Computed values

Task: estimate the HSE06@PBE result for K2AgSbS4 (Fddd, No. 70).
Answer: calculated smallest direct gap 2.940 eV

Measurements on SnO (P4/nmm) find a smallest direct gap of 2.5 eV.
Task: estimate the DFT-HSE06 result for tin monoxide (SnO) (P63mc, No. 186).
Answer: calculated smallest direct gap 1.839 eV

Experiment gives ZnTe (P63mc) a band gap of 2.3 eV (nanostructure, micro-photoluminescence of single nanowires at room temperature).
Task: estimate the PBE+D3(BJ) result for hexagonal zinc telluride (P63mc, No. 186) (+3% biaxial strain in the (0001) plane).
Answer: calculated smallest direct gap 1.100 eV

Q: What does r2SCAN+D3(BJ) give for the Ba-Pb-Bi compound Ba2PbBi2 (Cmc21, No. 36)?
A: The calculated smallest direct gap is 0.445 eV.

In experiments on HfO2 (P21/c), the smallest direct gap is 5.61 eV (monoclinic, powder, 300 K, diffuse reflectance).
Q: What does HSE06@PBE give for monoclinic hafnium oxide (P21/c, No. 14)?
A: The calculated smallest direct gap is 5.940 eV.

Q: What does HSE06@PBE give for Ge2Si (I-4m2, No. 119) (+1% biaxial strain in the (001) plane)?
A: The calculated smallest direct gap is 0.864 eV.

Task: estimate the HSEsol result for GeSb2S4 (R3m, No. 160).
Answer: calculated smallest direct gap 0.350 eV

Q: What does AM05 give for GeSnO3 (Amm2)?
A: The calculated smallest direct gap is 2.016 eV.

Q: What does DFT-HSE06 give for an isolated sheet of tungsten hafnium telluride (WHfTe4) (remark: doubtful: the gap is so narrow that the bands may be crossed or inverted)?
A: The calculated smallest direct gap is 0.391 eV.

Q: What does HSE06@PBE give for InGa2AlO6 (Cm)?
A: The calculated smallest direct gap is 3.815 eV.

Q: What does DFT-PBE give for hafnium silicate (HfSiO4) (Cmmm, No. 65)?
A: The calculated smallest direct gap is 1.833 eV.

Experimentally, Cs2SnCl6 (Fm-3m) has a band gap of 3.9 eV (vacancy-ordered double perovskite).
Task: estimate the DFT-PBE result for vacancy-ordered double perovskite Cs2SnCl6 (Fm-3m).
Answer: calculated smallest direct gap 2.671 eV

Task: estimate the DFT-r2SCAN result for cubic K2TeCl6 (Fm-3m) (at 2 GPa).
Answer: calculated smallest direct gap 2.853 eV

In experiments on unstrained TiO2 (anatase, I41/amd), the smallest direct gap is 3.5 eV.
Q: What does DFT-HSE06 give for TiO2 (P42/nmc) (on the lattice of ZrO2)?
A: The calculated smallest direct gap is 3.445 eV.

Q: What does HSE06@PBE give for AlBN2 (P-62m) (at 2 GPa)?
A: The calculated smallest direct gap is 3.744 eV.

Q: What does DFT-PBE give for Ba2SrCaTi4O12 (I4/mmm, No. 139) (-2% biaxial strain in the (110) plane)?
A: The calculated smallest direct gap is 1.936 eV.

Experiment gives MgZnO2 (alloy, P63mc) a band gap of 4.5 eV (film).
Q: What does GW (G₀W₀@PBE) give for magnesium zinc oxide (MgZnO2) (P3m1, No. 156) (at 5 GPa)?
A: The calculated smallest direct gap is 3.544 eV.

Q: What does DFT (LDA) give for InAl3O6 (Cm)?
A: The calculated smallest direct gap is 2.521 eV.

Task: estimate the DFT-PBEsol result for an isolated sheet of GeBiSbTe4 (+1.5% uniaxial strain along a shortest lattice vector).
Answer: calculated smallest direct gap 0.504 eV

Task: estimate the HSE06@PBE result for In3GaSe4 (P3m1) (+2% uniaxial strain along [11-20]).
Answer: calculated smallest direct gap 0.795 eV

Task: estimate the TPSS result for tin tungsten oxide (SnWO5) (Cc, No. 9).
Answer: calculated smallest direct gap 1.656 eV

Q: What does revPBE+D3 give for Bi2Sb2S3Se3 (R3m) (+1.5% uniaxial strain along [1-100], other dimensions held)?
A: The calculated smallest direct gap is 0.302 eV.

Q: What does DFT-PBE give for LiAuS (Fddd) (+3% biaxial strain in the (100) plane, other dimensions held)?
A: The calculated smallest direct gap is 1.754 eV.

Q: What does DFT-HSE06 give for GeSc2Sb2Te7 (P3m1, No. 156)?
A: The calculated smallest direct gap is 0.770 eV.

In experiments on unstrained SiO2 (P42/mnm), the optical gap is 8.75 eV (single crystal, 290 K, optical absorption threshold).
Task: estimate the PW91 result for silica (SiO2) (P6222, No. 180) (+2.4% biaxial strain in the (0001) plane, other dimensions held).
Answer: calculated smallest direct gap 5.587 eV

Q: What does HSE06@PBE give for an isolated sheet of tin platinum selenide (SnPtSe4)?
A: The calculated smallest direct gap is 1.873 eV.

Q: What does HSE06@PBE give for GeSiO4 (Cmmm, No. 65)?
A: The calculated smallest direct gap is 4.630 eV.

Q: What does DFT-PBEsol give for BeZnSe2 (P3m1) (+1.5% shear strain between [0001] and [11-20])?
A: The calculated smallest direct gap is 1.995 eV.

Q: What does GW (G₀W₀@PBE) give for gallium aluminum phosphide (GaAl2P3) (P3m1, No. 156)?
A: The calculated smallest direct gap is 2.895 eV.

Task: estimate the revPBE+D3 result for gallium aluminum antimonide (GaAlSb2) (Cm, No. 8).
Answer: calculated smallest direct gap 0.457 eV

Task: estimate the vdW-DF2 result for LiBiO2 (P4mm) (+1.5% biaxial strain in the (100) plane).
Answer: calculated smallest direct gap 1.632 eV

Task: estimate the r2SCAN0 result for PbCd5S3Se3 (Cm, No. 8).
Answer: calculated smallest direct gap 3.079 eV